Calculated properties

r2SCAN+D3(BJ)-ATM run on BCl3 in #176, at a pressure of 2 GPa finished: volume = 22 Å³ per atom; vs observed: BCl3 (P63/m) at ambient pressure: volume = 26.21 Å³/atom (diffraction)
r2SCAN meta-GGA run on ZnInAl in P4/nmm finished: volume = 19 Å³ per atom